antifluorite Cl6K2Sn
functional: GGA-PBE
m_e*: 0.52 mₑ

NbO8Ti3 in C2/m, ε_biax = +1.2% in the (001) plane
functional: GGA-PBE
remark: doubtful: the average over energy may be far from the value at the Fermi level itself, and can even change the other way
electronic DOS in a window of about ±0.4 eV centered on the Fermi energy: 0.361 states/eV per atom
spin polarization P close to the Fermi level: 30.98 %

CoNi3Si8 in R-3m, (0001)-plane biaxial strain: +1%, cell clamped out of plane
functional: PET-MAD-S 1.6 (machine-learned potential)
strain energy per atom: 2.940 meV atom⁻¹
mean biaxial stress (tension positive): 3.518 GPa

As7Ga7InP in Cm, ε_biax = +1% in the (001) plane
functional: GGA-PBE
strain energy per atom: 1.655 meV atom⁻¹
mean biaxial stress (tension positive): 1.174 GPa

K2NiF4-type O4Sr2Ti, ε_biax = -1.5% in the (100) plane
functional: rigid-ion Morse (force field)
lowest ω_opt(Γ) (< 0 if imaginary): 110.5 cm-1

Hf7NbSi8 in Pmmm
functional: GGA-PBEsol
electronic DOS in a window of about ±0.4 eV centered on the Fermi energy: 0.506 states/eV per atom

L12 Ir3Zr
functional: r²SCAN+SOC
volume per atom: 15 Å³/atom
experiment: volume = 15.29 Å³/atom (diffraction)

AlN in Fm-3m
functional: GGA-PBEsol
volume per atom: 8 Å³/atom
experiment: AlN (P63mc): volume = 10.43 Å³/atom (diffraction)

CuIr in R-3m
functional: r²SCAN
volume per atom: 13 Å³/atom

C5Nb3Ta2 in R-3m, ε_biax = -0.5% in the (0001) plane
functional: LDA
electronic DOS in a window of about ±0.2 eV centered on the Fermi energy: 0.366 states/eV per atom

Se4Sn3Te2 in P-3m1
functional: PBE+D3(BJ)
cell length a: 3.903 angstrom
c-axis length: 18.39 angstrom
crystal density: 6.345 g/cc
average distance from each atom to its closest neighbor: 2.809 angstrom
d_min(Sn–first shell): 2.745 angstrom
largest Sn–ligand distance in the first coordination shell: 2.928 angstrom

SnGe3Se2S2 in Pm
functional: rev-vdW-DF2
d_min(Se–first shell): 2.601 angstrom
largest Se–ligand distance in the first coordination shell: 3.240 angstrom

NaInF4 in R-3m
functional: LDA
arithmetic mean of the Voigt and Reuss shear moduli: 32.44 GPa
Young's modulus (Voigt–Reuss–Hill average): 85.38 GPa
c11: 139.2 GPa
c12: 75.86 GPa
c13: 47.98 GPa

simple cubic Si, ε_biax = +1% in the (111) plane
functional: GFN1-xTB (tight binding)
volume per atom: 18 Å³/atom
experiment: unstrained Si (Fd-3m): volume = 20.02 Å³/atom (300 K, diffraction)

TiW in R-3m
functional: PW91
electronic DOS in a window of about ±0.2 eV centered on the Fermi energy: 1.512 states/eV per atom
avg. Fermi velocity v_F: 3.724 10⁵ m/s

O4TiV in Pnc2, uniaxially strained by -3% along [001]
functional: PET-OMat-S (machine-learned potential)
strain energy per atom: 6.123 meV atom⁻¹
σ (uniaxial, tension positive): -6.409 GPa